First-principles data

MACE-MPA-0 (machine-learned potential) predicts that Ba3SrTaNbS9 in P3m1 has a lowest zone-center optical phonon frequency (negative if imaginary) of -87.18 cm^-1.

Measurements on Se (P3221) find a smallest direct gap of 1.95 eV (at an unstated temperature). BLYP+D3(BJ) predicts that Se in Cmcm (remark: doubtful: it relaxed to a cell whose proportions differ from the given one's by over 8%) has a computed lowest direct bandgap of 0.583 eV.

r2SCAN gives ordered Cd0.5Zn0.5Se0.5Te0.5 in I2_12_12_1 (at 8 GPa) (remark: without LO-TO splitting) a highest phonon wavenumber at q = 0 (without LO–TO splitting) of 249 cm^-1.

PBEsol predicts that Ag2Zn3 in P-3m1 (remark: without LO-TO splitting) has a highest phonon wavenumber at q = 0 (without LO–TO splitting) of 206 cm^-1.

rVV10 gives GeIBr2 in C2/m an incompressibility of 11 GPa.

r2SCAN predicts that CsRbAgSb in Ama2 (-1.5% biaxial strain in the (001) plane) has an a-axis lattice constant of 6.620 Å, a b-axis length of 8.359 Å, a c of 11.44 Å, a calculated density of 4.699 g cm⁻³, an average nearest-neighbor distance of 3.256 Å and a min. Ag–1NN distance of 2.688 Å.

WC predicts that ScHfZnCd in P4mm (on the lattice of ScHfZnIn) has an electronic density of states near the Fermi level (within about 0.2 eV) of 0.819 states/eV per atom and a mean magnitude of the group velocity on the Fermi surface of 3.130 10⁵ m/s.

LDA predicts that ordered Hf1.5Zr0.5VN3 in P-6m2 has a computed VBM–CBM gap of 0.00 eV.

optPBE-vdW gives K2PtSb2 in Cmcm an enthalpy of formation of -0.50 eV per atom.

PET-OMAD-S (machine-learned potential) gives HfTi3S8 in R-3m a V/N of 19.4 Å³/atom.

LDA gives Nb3AsP2 in Fdd2 a V/N of 15.9 Å³/atom.

HSE06 gives LaMgAsO in P4/nmm a calculated density of 5.182 g cm⁻³, an average nearest-neighbor distance of 2.522 Å, an a-axis lattice constant of 4.201 Å, a c of 9.229 Å and a mean distance between the magnesium site and the 8 closest atoms of 2.810 Å.

PBEsol gives ordered Ba0.5Sr0.5CaGe in Pmn2_1 (remark: doubtful: the gap is so narrow that the bands may be inverted) a directional harmonic mean hole mass ⟨1/mh*⟩⁻¹ of 0.261 mₑ.

AM05 gives CoIn2 in P4/mmm a computed VBM–CBM gap of 0.00 eV.

vdW-DF3-opt1 predicts that HfRhPtAl in I-4m2 has an enthalpy of formation of -1.03 eV per atom.

HSE06 predicts that ReCrB2 in Amm2 (remark: without LO-TO splitting) has a highest phonon wavenumber at q = 0 (without LO–TO splitting) of 784 cm^-1.

PBE0 gives Pb3ZnSTe3 in R3m (remark: doubtful: this method may have relaxed the cell to another structure than the given one) a V/N of 30.8 Å³/atom.

PBEsol predicts that Sc4In3N7 in Immm has an incompressibility of 197 GPa.

MACE-MPA-0 (machine-learned potential) predicts that TiPd2Zn in I4/mmm has an enthalpy of formation of -0.61 eV per atom.

HSE06+D3(BJ) predicts that Ga2Sb2Te5Se in Cm has a computed lowest direct bandgap of 0.947 eV and a directional harmonic mean hole mass ⟨1/mh*⟩⁻¹ of 0.473 mₑ.

HSE06 predicts that AcCuF6 in C2/m (at 5 GPa) has a V/N of 12.2 Å³/atom.

r2SCAN predicts that ordered Sr0.5Ca1.5Ag3In in R3m has an electronic density of states near the Fermi level (within about 0.4 eV) of 0.471 states/eV per atom.

PBEsol gives Nb2Ge in P4/nmm a V/N of 16.8 Å³/atom.

LAK predicts that Hf2V3Rh in R-3m has an electronic density of states near the Fermi level (within about 0.2 eV) of 0.461 states/eV per atom.